Computed values

* PtAl (P4/mmm): DFT (PBE) energy of formation -0.92 eV per atom [experiment: PtAl (P213): formation enthalpy -199.9 kJ/mol (quoted from the de Boer and Pretorius compilations)]
* Cd4ZnTe5(11-20) surface (R3m), slab thickness = 6.8 Å: optB88-vdW computed band gap 1.61 eV [experiment: bulk Cd4ZnTe5 (alloy, F-43m): band gap 1.57 eV (300 K, optical transmission cut-on)]